Simulation summary

formula & symmetry & system & theory & theoretical band gap [eV] & measured \\
\hline
S1 Sb2 Se1 Te1 & R3m & sheet, 1 layer & r2SCAN+D4 & 1.16 & - \\
Cl2 I1 Li3 & I4/mmm & - & DFT-PBEsol & 4.44 & - \\
Pd1 Pt1 Si1 & I$\bar{4}$m2 & - & DFT-PBE & 0.00 & - \\
InTe & R3m & - & HSE06@PBE & 0.67 & InTe (I4/mcm): band gap = 0.22 eV (polycrystal, optical absorption) \\
B2 N1 P1 & R3m & (11$\bar{2}$0) face, 8.7 Å film & HSE03 & 0.87 & - \\
Co1 Ti1 & - & (110) film, about 8 Å thick, with Zr for the outermost Ti & PW91 & 0.00 & - \\
N2 Si1 Zn1 & R$\bar{3}$m & - & DFT-PBE & 2.28 & - \\
Hf1 S2 Se2 Ti1 & Pm & - & DFT-PBE & 0.00 & - \\
Al1 Sb1 & F$\bar{4}$3m & (110) face, 13.2 Å film & HSE06@PBE & 1.29 & bulk Al1 Sb1 (F-43m): band gap = 1.63 eV (300 K) \\
alpha-cristobalite GeO$_2$ & P4$_1$2$_1$2 & (001) face, 5.5 Å film & HSE06@PBE & 3.91 & bulk GeO2 (rutile, P42/mnm): band gap = 4.6 eV (single crystal, spectroscopic ellipsometry) \\
Ag1 Cu1 Hf4 & C2/m & (100) face, 22.7 Å film & DFT (LDA) & 0.00 & - \\
Co1 Cu1 & R$\bar{3}$m & (11$\bar{2}$0) face, 8.6 Å film & DFT-PBE & 0.00 & - \\
Al1 Cu3 In2 O6 & C2/m & (100) face, 14.1 Å film & DFT-PBEsol & 0.16 & - \\
Ta1 W2 & Fmmm & (001) face, 20.2 Å film & DFT-r2SCAN & 0.00 & - \\
zinc-blende HgSe & F-43m & (110) surface, 4.3 Å film & DFT-r2SCAN & 1.37 & bulk HgSe (F-43m): band gap = 0.0 eV (zero-gap material) \\
Al2 As2 Ga1 P1 & Imm2 & - & HSE06@PBE & 2.16 & - \\
bcc Fe & Im-3m & - & PBE+rVV10L & 0.00 & band gap = 0 eV (a metal, no gap) \\
Rh1 Ru1 & P$\bar{6}$m2 & (11$\bar{2}$0) face, 6.7 Å film & DFT-PBEsol & 0.00 & - \\
cubic Ag$_2$O & Pn$\bar{3}$m & - & DFT-HSE06 & 1.18 & band gap = 1.2 eV (approximate value) \\
Cd1 Pt2 Zn1 & P4/mmm & - & DFT-r2SCAN & 0.00 & - \\
Li2GaAlO4 & C2/m & (010) surface, 5.8 Å film & DFT (LDA) & 3.09 & - \\
Bi2 Se1 Te2 & R$\bar{3}$m & sheet, 2 layers & r2SCAN+D3(BJ) & 0.71 & bulk Bi2 Se1 Te2 (kawazulite, rhombohedral tetradymite-type, R-3m): band gap = 0.3 eV (single crystal, 295 K, infrared reflectance with Kramers-Kronig analysis) \\
chalcopyrite CuAlS2 & I-42d & (110) surface, 7.5 Å film & DFT-PBEsol & 1.77 & bulk CuAlS2 (I-42d): band gap = 3.5 eV (optical absorption and thermoreflectance) \\
Pt1 Se2 & - & sheet & WC & 1.42 & - \\
Cs1 In1 Te3 & P2$_1$/c & (010) face, 13.3 Å film & HSE06@PBE & 1.83 & - \\
Al1 As2 Ga2 P1 & I$\bar{4}$m2 & (100) face, 7.9 Å film & HSE06@PBE & 1.75 & - \\
hexagonal-diamond Ge & - & (10$\bar{1}$0) face, 3.5 Å film, hydrogen-capped & DFT (LDA) & 1.52 & - \\
N2 Nb1 Ti1 & I4$_1$/amd & (001) face, 10.7 Å film & DFT-PBE & 0.00 & - \\
betaII-Li$_3$VO$_4$ & - & - & DFT-PBEsol & 4.01 & optical gap = 3.87 eV (single crystal, UV-visible transmission edge) \\
P1 Ta1 & I4$_1$md & (110) face, 7.0 Å film & DFT-PBE & 0.00 & bulk P1 Ta1 (I41md): band gap = 0 eV (metallic, no gap) \\
Mo3 Se3 Te5 W1 & Pm & - & r2SCAN+rVV10 & 0.93 & - \\
Al3 As2 Sb1 & I$\bar{4}$m2 & - & DFT-PBEsol & 1.09 & - \\